DFT results

Ca2RhZn3 (R-3m) by rVV10 => mean atomic volume 19 Å³ per atom
carbon dioxide (C2/c, #15) by rVV10 => mean atomic volume 15 Å³ per atom [experiment: CO2 (Pa-3): volume 14.82 Å³/atom (150 K, diffraction)]
Sr4ZnO5 (I4/mmm) by MACE-MPA-0 (machine-learned potential) => mean atomic volume 16 Å³ per atom
Cd₂K₂OSe₂ (C2/m, #12), -1.5% (010) biaxial strain by SevenNet-0 (machine-learned potential) => mean atomic volume 26 Å³ per atom
Cd₃MgSeTe₃ (Amm2, #38) by GGA-PBEsol => mean atomic volume 32 Å³ per atom
KInCl₃ (potassium indium chloride) (R3, #146) by r2SCAN+D3(BJ)-ATM => mean atomic volume 31 Å³ per atom
HgPb₂Se₂Te (P3̄m1, #164) by LDA => mean atomic volume 27 Å³ per atom
zirconium disulphide (R3̄m, #166), +1.5% (0001) biaxial strain by MACE-MPA-0+D3(BJ) (machine-learned potential) => mean atomic volume 23 Å³ per atom
MgCd₂ZnSe₄ (magnesium cadmium zinc selenide) (Cm, #8) by GGA-PBEsol => mean atomic volume 26 Å³ per atom
ZnGa₂HfN₄ (zinc gallium hafnium nitride) (I4̄2m, #121) by PET-OMat-S (machine-learned potential) => mean atomic volume 13 Å³ per atom
NiAgAl₄ intermetallic (P4/mmm, #123) by r²SCAN => mean atomic volume 17 Å³ per atom
Nb2CuSi2 (Immm) by HSE => mean atomic volume 14 Å³ per atom
Zr2TiPtSi4 (Pm) by r²SCAN => mean atomic volume 16 Å³ per atom
CaO₄Br₂ (Ccce, #68) by MACE-MPA-0+D3(BJ) (machine-learned potential) => mean atomic volume 17 Å³ per atom
CsGaSe₂ (cesium gallium selenide) (C2/c, #15), external pressure of 1.5 GPa by MACE-MPA-0 (machine-learned potential) => mean atomic volume 33 Å³ per atom
ScHfN (scandium hafnium nitride) (P6̄m2, #187) by r2SCAN+D3(BJ)-ATM => mean atomic volume 15 Å³ per atom
TiVC (titanium vanadium carbide) (Cmmm, #65) by GGA-PBEsol => mean atomic volume 12 Å³ per atom
Ba₃B₂Ti₃O₁₂ (P6̄2m, #189), -0.8% (0001) biaxial strain by GGA-PBEsol => mean atomic volume 12 Å³ per atom [experiment: unstrained Ba3B2Ti3O12 (P-62m): volume 13.03 Å³/atom (diffraction)]
bismuth oxytelluride (I4/mmm, #139) by BEEF-vdW => mean atomic volume 21 Å³ per atom
Sn3Ge2C (I-4m2), +1% uniaxial strain along [001] by GGA-PBEsol => mean atomic volume 24 Å³ per atom
BiCa₂SbO₆ (R3̄, #148) by vdW-DF => mean atomic volume 15 Å³ per atom
tetragonal thallium indium telluride (I4/mcm, #140), external pressure of 3 GPa by PET-OMAD-S (machine-learned potential) => mean atomic volume 29 Å³ per atom [experiment: TlInTe2 (I4/mcm) at ambient pressure: volume 32.38 Å³/atom (diffraction)]
Cu₂MnZrSe₄ (copper manganese zirconium selenide) (Fmm2, #42) by r²SCAN => mean atomic volume 24 Å³ per atom
ScAl3Si2O10 (Pnn2) by SevenNet-l3i5 (machine-learned potential) => mean atomic volume 12 Å³ per atom